DFT results

compound	symmetry	system	method	remark	magnetic moment per atom [μB per atom]	experiment
BiMn₂O₆Sc	#146	-	PBE	-	0.20	-
GeMnSc₂Te₅	#156	-	LDA (VWN)	-	0.54	-
tetragonal Mn₂Sb	#129	-0.8% (001) biaxial strain	PBE	-	0.00	unstrained Mn2Sb (tetragonal, P4/nmm): saturation moment per atom 0.627 μB
FeNi₂Zn	#47	-	LDA	-	0.88	-
FeMn₂Ni₃	#47	-	PBE	-	1.08	-
B₂Fe₅Si	#140	uniaxially strained by -0.75% along [001]	PBE	-	1.11	B2Fe5Si (I4/mcm): net moment 1.13 μB/atom (at 5 K, from the magnetisation in 5 T, on a polycrystal)
CrO₆W	#123	-2% (001) biaxial strain	PBEsol+U	-	0.02	-
GdSn₃	#123	-	PBE	-	0.00	-
CdMnTi2O6	R3	+0.75% biaxial strain in the (0001) plane	PBE	-	0.50	-
Mn₂OSe	#166	P = 10 GPa	PBE	-	1.91	-
Fe2Co5Ni	P4/mmm	+1% uniaxial strain along [001]	PBEsol	-	1.68	-
Co₃Ni₃Pt₂	#6	under uniaxial strain of +4.5% in the [010] direction, other dimensions fixed	PBEsol	-	0.98	-
FeSSeZn	#8	+0.8% (001) biaxial strain	PBE	-	0.00	-
AlO₆Sb₂Ti	#25	in the unit cell of Sb₂TiFeO₆	r2SCAN	-	0.08	-
AsBNi₃	#63	-	PBE	-	0.00	-
CrN₄Zr₃	#166	-	PBE	doubtful	0.25	-
NaNi₂O₈P₂	#14	-	r2SCAN	-	0.23	-
Bi₂BrGdO₄	#123	-	PW91	-	0.88	-
cubic perovskite BaRuO3	Pm-3m	-	AM05	-	0.21	saturation moment per atom 0.16 μB (3C cubic perovskite)
Mn₂OS	#187	P = 10 GPa	optB88-vdW	-	1.15	-
FeMn₂NbO₆	#146	-	PBEsol	not the ground state	1.10	-
Mn2AlGa2	Cmmm	-	PBEsol	-	1.01	-
PtReSe₄	#156	-	PBEsol	-	0.15	-
KSbCrO4	R-3	-	PBE+U	-	0.43	-
Ni₂O₉Sc₂Sr₄	#69	-	r2SCAN	-	0.00	-
Mo₂NbS₈V	#187	-	vdW-DF-cx	-	0.07	-
NbO₈Ti₂V	#35	uniaxially strained by +1.2% along [010]	PBE	-	0.17	-
VSnO4	Cmmm	+3.6% shear strain between [100] and [001]	AM05	-	0.17	-
ReSe₄V	#164	P = 0.5 GPa	vdW-DF-cx	-	0.13	-
Ta3FeS6	P6322	-0.5% uniaxial strain along [0001]	PBEsol	-	0.05	-
Cl₄CoLi₂	#65	uniaxially strained by +1.6% along [100]	PBE	-	0.43	unstrained Cl4CoLi2 (Cmmm): saturation moment per atom 0.34 μB (powder, in a saturating field, 2.5 K, SQUID magnetisation at 70 kOe)
Bi₄Ca₂FeMo	#115	-	PBEsol	-	0.30	-